According to sX-LDA, GaAl$_3$N$_4$ (P-4m2) (-3.6% equibiaxial strain in (001)) has a calculated lowest direct bandgap of 4.493 eV. Experimentally, GaAl3N4 (alloy, P63mc) has a band gap of 5.2 eV (film, doped, 295 K, photoluminescence).
According to r2SCAN, LiCuSe (F-43m) has a calculated lowest direct bandgap of 0.958 eV.
At the r2SCAN+D3(BJ) level, LuSbI6 (C2) shows a calculated lowest direct bandgap of 2.792 eV.
According to MN15-L, fluorite calcium fluoride (+1.12% shear deformation between [001] and [110]) has a calculated lowest direct bandgap of 6.994 eV. When unstrained CaF2 (Fm-3m) is measured, the smallest direct gap is 12.1 eV (far-UV reflectance).
At the HSE12s level, MgNiTh$_2$N$_4$ (Pmm2) (+3% shear deformation between [001] and [100]) (remark: doubtful) shows a calculated lowest direct bandgap of 1.757 eV.
At the HSE06 level, RbNa$_2$As (Fm-3m) shows a calculated lowest direct bandgap of 1.107 eV and a hole conductivity effective mass (directional harmonic mean) of 0.261 m0.
According to HSE06, TiOs2Ge (Fm-3m) (remark: doubtful) has a calculated lowest direct bandgap of 0.744 eV.
According to PBEsol, gallium monoxide (Immm) ((001) biaxial strain, ε$_∥$ = +4.5%, ε$_⊥$ = 0) has a calculated lowest direct bandgap of 1.082 eV.
At the HSE06 level, Lu2HfO5 (Cmcm) shows a calculated lowest direct bandgap of 5.912 eV.
According to rev-vdW-DF2, 1T-platinum disulfide (P-3m1) (+1.5% shear deformation between [1-100] and [0001]) has a calculated lowest direct bandgap of 0.580 eV.
At the PBEsol level, delafossite silver aluminate (R-3m) (-1% equibiaxial strain in (0001)) shows a calculated lowest direct bandgap of 2.801 eV.
According to HSE06+D3(BJ), InGa$_5$Se$_5$S (Cm) (external pressure of 4 GPa) has a calculated lowest direct bandgap of 1.854 eV.
At the HSE06 level, CsBeAs (P63/mmc) shows a calculated lowest direct bandgap of 1.393 eV and a hole conductivity effective mass (directional harmonic mean) of 0.337 m0.
At the LDA level, bismuth oxide (R-3c) shows a calculated lowest direct bandgap of 2.250 eV. As measured, Bi2O3 (β, tetragonal, P-421c) has a band gap of 2.58 eV.
According to HSE06, SrGaAs (P3m1) has a calculated lowest direct bandgap of 0.914 eV.
At the PBEsol+D3(BJ) level, CdO2 (Pa-3) (on the lattice of ZnO2) shows a calculated lowest direct bandgap of 1.877 eV.